{"compound": "CuGaCl4", "space_group": "C2/m", "method": "DFT (LDA)", "calculated minimum vertical band gap [eV]": 0.692}
{"compound": "Ca3ZnO4", "space_group": "Pm-3m", "method": "MACE-MPA-0+D3(BJ) (machine-learned potential)", "atomic volume [Å³/atom]": 12.8}
{"compound": "Mg2InVO6", "space_group": "Cc", "system": "+3% equibiaxial strain in (001)", "method": "DFT-r2SCAN", "unit-cell parameter a [Å]": 11.38, "lattice parameter b [Å]": 8.142, "c-axis length [Å]": 5.724, "density [g/cm^3]": 4.231, "mean nearest-neighbor separation [Å]": 1.911, "min. O–1NN distance [Å]": 1.717}
{"compound": "Ag4InGe", "space_group": "P-6m2", "method": "DFT-PBE", "density [g/cm^3]": 8.912, "mean nearest-neighbor separation [Å]": 2.806, "unit-cell parameter a [Å]": 4.766, "c-axis length [Å]": 5.863, "avg. 1NN shell distance (Ag site) [Å]": 3.044}
{"compound": "ZrTiS2Se2", "space_group": "P3m1", "method": "r²SCAN+rVV10", "remark": "without LO-TO splitting", "maximum zone-center phonon frequency (no LO-TO splitting) [1/cm]": 346}
{"compound": "CuZnS2", "space_group": "Pmc21", "system": "uniaxial strain ε = -2.25% along [100]", "method": "PET-OMAD-S (machine-learned potential)", "atomic volume [Å³/atom]": 17.9}
{"compound": "NbRuCN", "space_group": "P3m1", "method": "DFT-PBE", "density [g/cm^3]": 8.472, "mean nearest-neighbor separation [Å]": 2.089, "unit-cell parameter a [Å]": 2.960, "c-axis length [Å]": 5.681, "average distance from the Ru site to its 6 nearest neighbors [Å]": 2.227}
{"compound": "CrN", "space_group": "I4/mmm", "system": "-0.5% biaxial strain in the (001) plane", "expt.": "unstrained CrN (Fm-3m): volume = 8.92 Å³/atom (diffraction)", "method": "SevenNet-l3i5 (machine-learned potential)", "atomic volume [Å³/atom]": 9.0}
{"compound": "BaSrZr2O6", "space_group": "P4/mmm", "system": "pressurized to 6 GPa", "method": "PBEsol+SOC", "atomic volume [Å³/atom]": 13.9}
{"compound": "CuGaS2 (copper gallium disulfide)", "space_group": "P4/mmm", "expt.": "CuGaS2 (gallite, I-42d): bulk modulus = 96 GPa (isothermal, static compression)", "method": "PBE+D3(BJ)", "incompressibility [GPa]": 103}
{"compound": "Ga2O3", "space_group": "R-3", "expt.": "Ga2O3 (C2/m): band gap = 4.7 eV (approximate value)", "method": "AM05", "calculated band-gap energy [eV]": 2.76}
{"compound": "YVS6", "system": "isolated sheet, strained +4.8% along both in-plane axes", "method": "DFT-PBEsol", "remark": "doubtful", "work function Φ [eV]": 6.11}
{"compound": "BaLiTeF", "space_group": "P4/nmm", "system": "-1.6% equibiaxial strain in (110)", "method": "DFT-PBEsol", "atomic volume [Å³/atom]": 23.5}
{"compound": "fluorite-type CoSi2", "space_group": "Fm-3m", "system": "+1% biaxial strain in the (001) plane", "method": "SevenNet-l3i5 (machine-learned potential)", "E(ε) − E(0) [meV atom⁻¹]": 0.730, "average in-plane normal stress (+ tensile, − compressive) [GPa]": 0.959}
{"compound": "Zn4SnSeTe4", "space_group": "P4mm", "method": "rev-vdW-DF2", "density [g/cm^3]": 6.028, "mean nearest-neighbor separation [Å]": 2.794, "unit-cell parameter a [Å]": 3.941, "c-axis length [Å]": 17.20, "average distance from the Zn site to its 4 nearest neighbors [Å]": 2.786}
{"compound": "CoBr2 (cobalt dibromide)", "system": "isolated sheet, strained +3% along both in-plane axes", "method": "DFT-HSE06", "CBM depth below vacuum [eV]": 3.90}
{"compound": "HfSSe", "space_group": "P3m1", "method": "GW (G0W0 from PBE)", "calculated band-gap energy [eV]": 1.32}
{"compound": "LiNbO3-type magnesium metatitanate", "expt.": "MgTiO3 (R-3): volume = 10.25 Å³/atom (diffraction)", "method": "MACE-MPA-0 (machine-learned potential)", "atomic volume [Å³/atom]": 10.6}
{"compound": "GaAlO3", "space_group": "R3c", "method": "DFT (LDA)", "me* [m_e]": 0.35}
{"compound": "CaSrTi2O6", "space_group": "Pmm2", "method": "DFT-PBE", "atomic volume [Å³/atom]": 12.3}
{"compound": "GeSi2O6", "space_group": "C2", "system": "+1% biaxial strain in the (100) plane", "method": "AM05", "calculated band-gap energy [eV]": 4.41}
{"compound": "Li2ScAlO4", "space_group": "P-3m1", "method": "DFT (LDA)", "calculated minimum vertical band gap [eV]": 3.377}
{"compound": "CoZnO2", "space_group": "R-3m", "system": "R-3m starting geometry", "method": "MACE-MPA-0 (machine-learned potential)", "remark": "not the ground state", "energy relative to the P3m1 phase [meV atom⁻¹]": 89.74}
{"compound": "ScInGa2O6", "space_group": "P-3m1", "method": "SevenNet-l3i5 (machine-learned potential)", "softest optical mode frequency at q = 0 (negative if unstable) [1/cm]": 93.40}